| compound | space group | case | theory | remark | atomic volume [Å^3/atom] | experimental value |
|---|---|---|---|---|---|---|
| TaRu2Al | P4/mmm | - | DFT-LDA | - | 14.1 | - |
| ZnAl2O4 spinel | - | uniaxial strain ∥ [001]: +0.8% | DFT (PBEsol) | - | 9.5 | unstrained ZnAl2O4 (Fd-3m): volume = 9.44 Å³/atom (diffraction) |
| ThCr2Si2-type BaPd2As2 | I4/mmm | - | MACE-MPA-0 (machine-learned potential) | - | 21.7 | - |
| ZrMoNb2N4 | P-6m2 | - | PET-OMAD-S (machine-learned potential) | - | 10.6 | - |
| TaGe3 | I4/mmm | - | SevenNet-l3i5 (machine-learned potential) | - | 17.4 | - |
| SrGaSiH | P3m1 | (0001) biaxial strain, ε = +3.6% | PET-OMat-S (machine-learned potential) | - | 19.9 | unstrained SrGaSiH (P3m1): volume = 19.00 Å³/atom (diffraction) |
| Ru2Al3 | I4/mmm | - | DFT-LDA | - | 13.2 | - |
| SnWO4 | I41md | - | DFT (PBEsol) | doubtful | 12.4 | SnWO4 (Pnna): volume = 13.65 Å³/atom (diffraction) |
| MgGeN2 | R3m | (0001) biaxial strain, ε = -1.5% | DFT (PBEsol) | - | 11.7 | - |
| SnO2 | I-42d | - | MACE-MPA-0 (machine-learned potential) | - | 22.9 | SnO2 (P42/mnm): volume = 11.92 Å³/atom (diffraction) |
| RuO2 | P4_2/mnm | (001) biaxial strain, ε = +1% | GFN1-xTB (tight binding) | - | 10.7 | unstrained RuO2 (P42/mnm): volume = 10.46 Å³/atom (diffraction) |
| ZnSe | - | - | r2SCAN meta-GGA | - | 22.7 | volume = 22.55 Å³/atom (diffraction) |
| YScN2 | P3m1 | - | DFT-LDA | - | 14.8 | - |
| L1₁-ordered PtCu | - | - | r2SCAN meta-GGA | - | 13.6 | - |
| IrHg2 | P4/mmm | - | DFT-LDA | - | 20.5 | - |
| Mg5Al3 | Amm2 | - | DFT (PBEsol) | - | 19.7 | - |
| Ca3BN3 | P4/mmm | (001) biaxial strain, ε = -1.2% | PBE+rVV10L | - | 14.4 | unstrained Ca3BN3 (P4/mmm): volume = 14.78 Å³/atom (diffraction) |
| antiperovskite Ca3SnN | - | - | vdW-DF-C09 | - | 22.7 | - |
| Au2InSn | P-6m2 | - | MACE-MPA-0 (machine-learned potential) | - | 23.5 | - |
| beta′-MgAg | - | (001) biaxial strain, ε = +3% | EAM (force field) | - | 19.7 | unstrained MgAg (Pm-3m): volume = 16.85 Å³/atom (diffraction) |
| NbO | Pm-3m | - | rev-vdW-DF2 | - | 12.5 | volume = 12.44 Å³/atom (diffraction) |
| Ga3PSb2 | Imm2 | - | SCAN | - | 25.5 | - |
| NbGeSb | P4/nmm | - | DFT (PBEsol) | - | 18.7 | - |
| γ-TiAl | P4/mmm | uniaxial strain ∥ [110]: -2.4% | r2SCAN meta-GGA | - | 15.9 | - |